When FeGaO₃ (gallium iron oxide) (No. 148) is calculated with HSE, the computed least direct gap is 3.48 eV, the density is 5.82 g/cm³ and the energy above competing phases is 44 meV/atom. As measured, FeGaO3 (Pna21) has a density of 5330 kg/m³. As measured, FeGaO3 (rhombohedral, R3c) has a band gap of 2.26 eV (film, nanostructure, UV-vis absorption).
We ran r²SCAN on Zr₂NbC₂ (No. 12) and found that its formation energy is -0.8 eV per atom.
We ran r²SCAN on the (10-1) surface of Ba2NpNbO6 (C2/m) and found that its work function is 3.0 eV.
When ZnIn₂SnP₄ (No. 82) is calculated with the study of doping limits (r2SCAN+rVV10, against HSE06's band edges), the p-type doping limit above the valence-band top is 0.33 eV, the n-type doping limit below the conduction-band bottom is 0.23 eV and the lower doping limit is 0.23 eV.
We ran r2SCAN+rVV10 on CuGeAsTe (I212121) and found that its volume is 24 Å³ per atom.
We ran r2SCAN+rVV10 on Ti₂WIn (No. 123) and found that its magnetic moment is 0.0 μB per atom.
We ran r2SCAN+rVV10 on Cs₂CdTe₂(130) surface (No. 72) and found that its surface energy is 0.2 J/m².
When MgMn4O8 (P-1) is calculated with HSE, the computed least direct gap is 2.78 eV, the density is 4.30 g/cm³ and the energy above competing phases is 37 meV/atom.
When Sr₂Sn (No. 62) is calculated with r2SCAN+rVV10, the shear modulus is 16 GPa and the Young's modulus is 41 GPa.
We ran r2SCAN+rVV10 on HfSeI (No. 131) and found that its magnetic moment is 0.0 μB per atom.
When MnP-type PtGe (Pnma) is calculated with r2SCAN+rVV10, the volume is 16 Å³ per atom. Experiment gives PtGe (Pnma) a volume of 16.08 Å³/atom (diffraction).
When foordite tin niobate(100) surface is calculated with r²SCAN, the adsorption energy of H2O on a metal or metalloid ion is -0.61 eV, the adsorption energy of NH3 on a metal or metalloid ion is -0.53 eV and the adsorption energy of H2O on a metal or metalloid ion less that of NH3 is -0.08 eV.
When Cu₂SBr (No. 122) is calculated with r²SCAN, the density is 4.96 g/cm³, the energy above competing phases is 11 meV/atom, the cohesive energy is 3.36 eV/atom and the states at Fermi level is 0.81 per eV per atom.
We ran r2SCAN0 on Ba₇Sr₈Pd(O₂)₁₆ (No. 1) and found that its formation energy is -1.9 eV per atom.
We ran r²SCAN on NaTbO₂ (No. 141) and found that its formation energy is -3.1 eV per atom.
We ran r²SCAN on Fe₅AlSi₄ (No. 19) and found that its density is 6.18 g/cm³, its energy above competing phases is 39 meV/atom, its cohesive energy is 4.82 eV/atom and its states at Fermi level is 0.49 per eV per atom.